According to r2SCAN+SOC, a substitutional antimony impurity at the phosphorus site (6-fold site) in rhombohedral HfSrP2 (R3m) (1 in 14) has a DOS within ~0.4 eV of EF of 0.145 states/eV per atom. According to r2SCAN+rVV10+SOC, a substitutional tantalum impurity at the molybdenum site in hexagonal Co12Mo2WTi (P-6m2) (1 in 6) has a DOS within ~0.4 eV of EF of 0.835 states/eV per atom. According to r2SCAN, a substitutional aluminum impurity at the silver site in orthorhombic Ag2O3 (Fdd2) (1 in 12) has a lattice parameter a of 10.45 angstrom, a b of 12.89 angstrom, a unit-cell edge length c of 3.628 angstrom, an average distance from the impurity site to the 4 nearest atoms of 1.877 angstrom and a relative variation of the volume per atom of -2.348 %. At the HISS level, tetragonal MnCu2SiS4 (100) (I-42m) (5.3 Å film) shows an E_vac − E_VBM of 6.48 eV. At the r2SCAN level, monoclinic Sn4Ni2Pd (C2/m) shows a shortest interatomic distance of 2.653 angstrom. At the BEEF-vdW level, the (11-20) surface of CoPtCu4 (P-3m1) (7.8 Å film) shows a DOS within ~0.2 eV of EF of 0.659 states/eV per atom, a spin polarisation in the vicinity of the Fermi level of -34.44 % and a largest local magnetic moment (spin contribution) of 1.808 μB. According to r2SCAN, Co3Sn4 (R-3m) has an enthalpy of formation of 0.14 eV atom⁻¹. According to N12, tetragonal Zn5Ag2Rh (100) (I4/mmm) (9.8 Å film) has a calculated bandgap energy of 0.00 eV. According to HSE06, a substitutional arsenic impurity at the carbon site in tetragonal AgCsC2 (P4_2/mmc) (1 in 16) has a calculated largest Eg near the Fermi energy of 1.954 eV, a calculated gap between the highest occupied and lowest unoccupied levels of 0.857 eV, a net magnetic moment of the simulation cell (spin only) of 1 μB and a largest local magnetic moment (spin contribution) of 0.326 μB. According to LDA, tetragonal Al4Mo (100) (I4/m) (9.8 Å film) has a DOS within ~0.2 eV of EF of 0.610 states/eV per atom. According to r2SCAN, Pd substituting for Fe in Heusler FeCo2Ge (Fm-3m) (1 in 8) has a ΔE_sub of 1.13 eV. According to rMGGAC, rhombohedral GaInPdBa (R3m) has a DOS within ~0.2 eV of EF of 0.727 states/eV per atom and a mean magnitude of the group velocity on the Fermi surface of 4.452 10⁵ m/s. At the r2SCAN level, orthorhombic Ba4AsSe2 (Cmcm) shows a lattice parameter a of 4.645 angstrom, a b of 15.32 angstrom, a unit-cell edge length c of 15.45 angstrom, a density of 4.726 g/cc, a mean distance to the closest neighbouring atom of 3.231 angstrom and a shortest interatomic distance of 3.206 angstrom. According to HSE06, a neutral missing chlorine atom in trigonal CrCdTlCl6 (P312) (27-atom cell) has a calculated gap between the highest occupied and lowest unoccupied levels of 2.373 eV, a net magnetic moment of the simulation cell (spin only) of 10 μB and a largest local magnetic moment (spin contribution) of 3.588 μB. According to HISS, tetragonal Cu3Ag4 (100) (I4mm) (4.2 Å film) has a calculated bandgap energy of 0.00 eV. At the PBEsol level, a substitutional iron impurity at the copper site (6-fold site) in rhombohedral Cu3Co3S8 (R-3m) (1 in 6) shows a lattice parameter a of 6.619 angstrom, a unit-cell edge length c of 16.30 angstrom, an average distance from the impurity site to the 6 nearest atoms of 2.232 angstrom and a relative variation of the volume per atom of -1.039 %. According to PBEsol, a substitutional germanium impurity at the nitrogen site (site 1 of 8) in rhombohedral InScN2 (R3m) (1 in 24) has a calculated gap between the highest occupied and lowest unoccupied levels of 0.000 eV. At the r2SCAN+D3(BJ)-ATM level, tetragonal Ru2SrSiP (100) (I4mm) (6.2 Å film) shows a surface energy of 2.03 J m⁻². At the SevenNet-l3i5 (machine-learned potential) level, a substitutional nickel impurity at the palladium site in monoclinic In4PdSr (P2_1/m) (1 in 4) shows a ΔE_sub of 0.86 eV. According to PET-MAD-S 1.6 (machine-learned potential), neutral antisite phosphorus on the indium sublattice (next to 4 As) in orthorhombic Ga5In2P2As5 (Imm2) (28-atom cell, from the pure elements) has a defect formation energy of 2.26 eV. According to PET-OMat-S (machine-learned potential), a substitutional bismuth impurity at the hafnium site (next to 6 Se) in a sheet of Zr2Hf3S4Se6 (1 in 6) has a ΔE_sub of 3.80 eV. At the BEEF-vdW level, tetragonal Zn4Pt5Fe (101) (P4/mmm) (11.1 Å film) shows a net spin moment of 0.36 μB per atom. At the PBEsol level, neutral antisite tellurium on the lead sublattice in monoclinic Sn2CdPbTe4 (P2/m) (32-atom cell) shows a calculated gap between the highest occupied and lowest unoccupied levels of 0.000 eV. At the r2SCAN level, neutral antisite selenium on the tellurium sublattice (site 2 of 3) in triclinic K2Sb2SeTe3 (P1) (32-atom cell, from the pure elements) shows a defect formation energy of -0.42 eV. At the vdW-DF-cx level, neutral antisite silver on the rhodium sublattice in tetragonal Zn3AgRh2 (P4/mmm) (24-atom cell, from the pure elements) (remark: doubtful: it includes the strain energy of another functional's geometry) shows a defect formation energy of 0.64 eV. At the r2SCAN level, a neutral missing palladium atom (site 5 of 7) in orthorhombic BiPd14Pt (Amm2) (32-atom cell) shows a DOS within ~0.4 eV of EF of 1.412 states/eV per atom. At the optB88-vdW level, CoCu2 (P2/m) shows a net spin moment of 0.53 μB per atom. At the r2SCAN level, a neutral missing lanthanum atom (next to 1 Ag, 4 Al and 9 La) in tetragonal AlAgLa4 (P4/mmm) (24-atom cell, from the pure elements) shows a defect formation energy of 0.57 eV. According to B3PW91, delafossite CuGaO2 (R-3m) has a calculated largest Eg near the Fermi energy of 2.737 eV and a calculated gap between the highest occupied and lowest unoccupied levels of 2.737 eV. Measurements on it find a band gap of 2.55 eV (powder, optical absorption). At the BEEF-vdW level, monoclinic Ni6Sc2Si (C2/m) (remark: doubtful: it includes the strain energy of another functional's geometry) shows an enthalpy of formation of -0.52 eV atom⁻¹. At the HISS level, monoclinic Zn6S5Te (100) (C2) (17.4 Å film) (remark: doubtful: it includes the strain energy of another functional's geometry) shows a surface energy of 0.50 J m⁻². At the r2SCAN level, tetragonal SnLaZn (I4/mmm) shows a G_VRH of 32.79 GPa, a Young's modulus (Voigt–Reuss–Hill average) of 82.73 GPa, a VRH Poisson's ratio of 0.261, a longitudinal wave velocity of the polycrystalline aggregate of 3.876 km s⁻¹, a speed of sound (shear waves, polycrystal) of 2.203 km s⁻¹ and a Debye temperature ΘD from the average sound velocity of 244.7 K.